Simulation summary

Within WC, Cd1 K1 Sb1 in P4/nmm (ε$_{biax}$ = +1% in the (001) plane) is found to have a V/N of 31.6 A^3/atom.

Co in Fm$\bar{3}$m was studied in EAM (force field), where its V/N equals 11.2 A^3/atom. Experimentally, it has a volume of 11.17 Å³/atom (diffraction).

ordered Ta$_{0.5}$Nb$_{0.5}$N in P2/m was studied in PET-OMat-S (machine-learned potential), where its V/N equals 11.0 A^3/atom.

Within LDA, Cd3 S3 Se1 Zn1 in Pm (+1.5% [010] uniaxial strain) is found to have a V/N of 23.2 A^3/atom.

Nb1 S2 Se2 W1 in P$\bar{6}$m2 (ε$_{biax}$ = +3% in the (0001) plane) was studied in PBE+D3(BJ), where its V/N equals 20.1 A^3/atom.

Within r²SCAN, As1 In6 Sb5 in P3m1 (ε$_{biax}$ = +1% in the (0001) plane) is found to have a V/N of 34.6 A^3/atom.

Within GGA-PBE, GaAl4N5 in R3m is found to have a V/N of 10.9 A^3/atom.

Within LDA, Co1 Ru3 in Cmmm is found to have a V/N of 12.9 A^3/atom.

TiCo2Al in P4/mmm was studied in GGA-PBE, where its V/N equals 12.5 A^3/atom.

Within PET-OMat-S (machine-learned potential), zincblende ScN in F$\bar{4}$3m is found to have a V/N of 14.7 A^3/atom. When ScN (Fm-3m) is measured, the volume is 10.94 Å³/atom (diffraction).

Nb2C in Pnma (-1.6% uniaxial strain along [010]) was studied in MACE-MPA-0 (machine-learned potential), where its V/N equals 13.9 A^3/atom.

Within GGA-PBEsol, Fe9PtSn2 in Cmmm (+3.6% uniaxial strain along [100]) is found to have a V/N of 13.1 A^3/atom.

Within GGA-PBEsol, HfGeO4 in I41/a is found to have a V/N of 10.2 A^3/atom. When it is measured, the volume is 10.34 Å³/atom (diffraction).

Within PBE+U, CsBaCrO3 in Cmce is found to have a V/N of 20.1 A^3/atom.

Al1 Sb1 V6 in Pm$\bar{3}$ was studied in GGA-PBEsol, where its V/N equals 14.2 A^3/atom.

kyawthuite (BiSbO$_4$) (ε$_{biax}$ = +1% in the (001) plane) was studied in GGA-PBEsol, where its V/N equals 13.2 A^3/atom. As measured, unstrained BiSbO4 (C2/c) has a volume of 12.86 Å³/atom (293 K, diffraction).